First-principles data

r2SCAN run on monoclinic Co2Fe2CrB5 (P2_1/m) (remark: the magnetic order is undecided) finished: maximum on-site magnetic moment = 2.12 Bohr magnetons, magnetization = 0.00 T, Fermi-level spin polarization magnitude = 0.0 %, FM stabilisation energy against the most favourable competing order = -1 meV per magnetic atom
r2SCAN run on triclinic MoLi3NaO5 (P-1) finished: theoretical Eg = 3.15 eV
PBE run on K4Mn3F12 (I4/mmm) finished: net magnetization = 0.00 μ_B/atom
r2SCAN+rVV10 run on LiPbCl3 (Ia-3) finished: enthalpy of formation = -1.68 eV atom⁻¹
r2SCAN+rVV10 run on trigonal HfAl2S4 (P-3m1) finished: enthalpy of formation = -1.34 eV atom⁻¹
r2SCAN run on orthorhombic IrCr3O6F2 (Cmmm) finished: density ρ = 6.53 g/cm3, signed distance to the hull of all other phases (positive above) = 31 meV/atom, E_coh = 5.16 eV atom⁻¹, Fermi-level density of states = 0.18 per eV per atom
HSEsol run on Na2CdI4 (I-42m) finished: theoretical minimum vertical gap between the valence and conduction bands = 4.19 eV, density ρ = 3.41 g/cm3, signed distance to the hull of all other phases (positive above) = 51 meV/atom
PBE run on tetragonal NdTeCl (P4/nmm) finished: enthalpy of formation = -1.84 eV atom⁻¹
r2SCAN+U+rVV10 run on monoclinic CrTlCl3 (C2/c) finished: net magnetization = 0.80 μ_B/atom
PBE run on tetragonal Ru2LaSi2 (I4/mmm) finished: net magnetization = 0.00 μ_B/atom
PBEsol run on monoclinic Zr5Na4S11 (P2/m) finished: density ρ = 3.31 g/cm3, Fermi-level density of states = 0.28 per eV per atom
r2SCAN+U run on KFePdF6 (F-43m) finished: theoretical minimum vertical gap between the valence and conduction bands = 2.35 eV
HSE06 run on orthorhombic WCu2O4 (Imm2) finished: cell volume per atom = 12.7 Å³ per atom; vs measured: WCu2O4 (P1): volume 12.58 Å³/atom (diffraction)
PBE run on Rh3Zn (Pm-3m) finished: enthalpy of formation = -0.10 eV atom⁻¹
r2SCAN run on tetragonal GaTcSi (P4/nmm) finished: modulus of rigidity = 156 GPa, Young's modulus = 371 GPa
PBEsol+DMFT at 600 K with a fixed double counting run on trigonal Ga3Ni2 (P-3m1), double counting: fixed, kelvin: 600 finished: DMFT magnetic-ion character of the band-edge states (lesser of the two edge values, 0 if there is no gap or a broad band defines it) = 0.0 %
r2SCAN+rVV10 run on Na2Mg2OS2 (I4/mmm) finished: net magnetization = 0.00 μ_B/atom
r2SCAN+U run on cubic FeF3 (Pm-3m) finished: density ρ = 3.27 g/cm3; vs measured: FeF3 (hexagonal): density 3.52 g/cm³
r2SCAN run on Si (P41212) finished: enthalpy of formation = 0.05 eV atom⁻¹
r2SCAN run on Cs3RbTe2 (Pmc21) finished: density ρ = 3.98 g/cm3, signed distance to the hull of all other phases (positive above) = 3 meV/atom, E_coh = 2.46 eV atom⁻¹
r2SCAN run on beta-Cu2As2O7 finished: enthalpy of formation = -1.10 eV atom⁻¹
r2SCAN run on rhombohedral Be2Li3F7 (R-3) finished: enthalpy of formation = -3.31 eV atom⁻¹
r2SCAN+rVV10 run on UOCl4 (I4/m) finished: enthalpy of formation = -2.11 eV atom⁻¹
r2SCAN+rVV10 run on trigonal PuCs2Cl6 (P-3m1) finished: maximum on-site magnetic moment = 3.85 Bohr magnetons, magnetization = 0.16 T, FM stabilisation energy against the most favourable competing order = 1 meV per magnetic atom
r2SCAN run on trigonal Sn2ZnCuEu2 (P3m1) finished: density ρ = 7.47 g/cm3, signed distance to the hull of all other phases (positive above) = 17 meV/atom, E_coh = 3.27 eV atom⁻¹, Fermi-level density of states = 0.85 per eV per atom
r2SCAN+U run on monoclinic Mo2FeMgO8 (C2/m) finished: cell volume per atom = 13.4 Å³ per atom
r2SCAN run on orthorhombic NpCsO4 (Pbam), without spin polarization finished: cell volume per atom = 18.8 Å³ per atom
r2SCAN run on Ta2WMo3P2 (Fmm2) finished: density ρ = 12.38 g/cm3, signed distance to the hull of all other phases (positive above) = 51 meV/atom, E_coh = 6.41 eV atom⁻¹, Fermi-level density of states = 0.30 per eV per atom
PBE run on rhombohedral Mo6LaSe6S2 (R-3) finished: net magnetization = 0.00 μ_B/atom
HSEsol run on monoclinic BeZn2MgTe4 (Pm) finished: net magnetization = 0.00 μ_B/atom
r2SCAN run on K2NaMoF6 (Fm-3m), bands: r2scan finished: W (frontier d-orbital bandwidth) = 0.16 eV, t_max (frontier d bands) = 0.018 eV, spread in frontier d-orbital energies εd = 0.00 eV
r2SCAN run on monoclinic CuLuTe2 (P2/m) finished: density ρ = 7.54 g/cm3, signed distance to the hull of all other phases (positive above) = 35 meV/atom, E_coh = 4.16 eV atom⁻¹